First-principles data

VTi2NbSi4 (No. 47)
functional: PBE
cell volume per atom: 14.6 A^3/atom

ScGaO3 (P63/mmc)
functional: r2SCAN
cell volume per atom: 11.0 A^3/atom

Hg2La (No. 191), biaxial ε∥ = -3%, (0001) plane
functional: PET-OMat-S (machine-learned potential)
cell volume per atom: 26.8 A^3/atom
lab value: unstrained Hg2La (P6/mmm): volume 25.83 Å³/atom (diffraction)

ordered SnS1.25Se0.75 (No. 8)
functional: PBE+D3(BJ)
cell volume per atom: 23.8 A^3/atom